Calculated properties

Formula	Symmetry	Case	Method	Remark	Result	experimental value
MgRhSb	Pnma, #62	-	r2SCAN	-	crystallographic density D_x 7.12 g/cm³; ΔE vs. competing phases 88 meV per atom; cohesive energy 3.75 eV per atom; electronic DOS g(E_F) 0.54 per eV per atom	-
MgTaO2N	P2_1/m, #11	-	r2SCAN+rVV10	-	net magnetization 0.00 μ_B/atom	-
K4PbF6	R-3c, #167	-	r2SCAN	-	calculated bandgap 5.30 eV	-
(001) Rh2Ge surface	Pnma, #62	-	r2SCAN	-	work function 4.64 eV	-
Ca4P6N12Te	I-43m, #217	-	PBEsol	-	net magnetization 0.00 μ_B/atom	-
InNbS2	P-6m2	(0001) surface	r2SCAN	-	surface formation energy 0.24 J/m^2	-
Pd/Pd(100) at 325 K and 0.003 ML/s	-	-	PBE hop and exchange barriers with kinetic Monte Carlo	-	fraction of atoms incorporated into the seed layer by exchange 0.0 %	-
MgSO4·H2O	C2/c, #15	-	DD-r2SCANH	-	calculated bandgap 10.47 eV	-
LaNi2Sn2	P4/nmm, #129	-	r2SCAN+rVV10	-	E_f -0.60 eV per atom	-
Tl2MoS4	I-42m, #121	-	r2SCAN+rVV10	-	average volume per atom 28.9 Å³ per atom	-
NbMoO5Cl	P21	-	r2SCAN+rVV10	-	crystallographic density D_x 3.91 g/cm³; cohesive energy 5.85 eV per atom	-
Be4SbTe2I	I-42m, #121	-	HSE06	-	calculated direct band gap 2.53 eV	-
HgV2O6	C2/m, #12	-	HSE06	-	calculated direct band gap 3.30 eV	-
BaAg2Sn2	I4/mmm	(101) surface	PBE	-	surface formation energy 0.60 J/m^2	-
1T-TaS2	P-3m1, #164	-	rev-vdW-DF2	-	E_f -1.11 eV per atom	TaS2 (P63/mmc): formation enthalpy -354 kJ/mol, or -1.223 eV/atom (powder, Kubaschewski's thermochemical tables)
CaNi4Ga2	P42/mnm	-	r2SCAN	-	average volume per atom 14.0 Å³ per atom	-
Th2GaAs	R-3m, #166	-	r2SCAN	-	E_f -0.99 eV per atom	-
(110) ThRhBC surface	P4/nmm, #129	-	r2SCAN	-	surface formation energy 1.65 J/m^2	-
Li2SiO3	Aem2, #39	-	PBEsol	-	average volume per atom 10.1 Å³ per atom	Li2SiO3 (Cmc21): volume 9.84 Å³/atom (diffraction)
PtTe	R-3m, #166	-	optB86b-vdW	-	crystallographic density D_x 11.57 g/cm³; ΔE vs. competing phases 0 meV per atom; electronic DOS g(E_F) 0.51 per eV per atom	-
SrPr3Ni4	P2_1/m, #11	compare: mixture	LDA against the same mixture relaxed again	-	LDA decomposition energy (compound minus competing-phase mixture) 43 meV per atom	-
Cs3Ba5Au10Sn2	R-3m, #166	-	PBE	-	average volume per atom 38.1 Å³ per atom	-
Cs2SnO2	P21/c	(110) surface	r2SCAN+rVV10	-	surface formation energy 0.39 J/m^2	-
layer of AlGa2InAs4 on +0.8%-strained Ga3InAs4, starting with the cation plane	-	-	PBE	positive if it keeps its carrier in the second material	conduction-band discontinuity ΔE_C 0.260 eV	-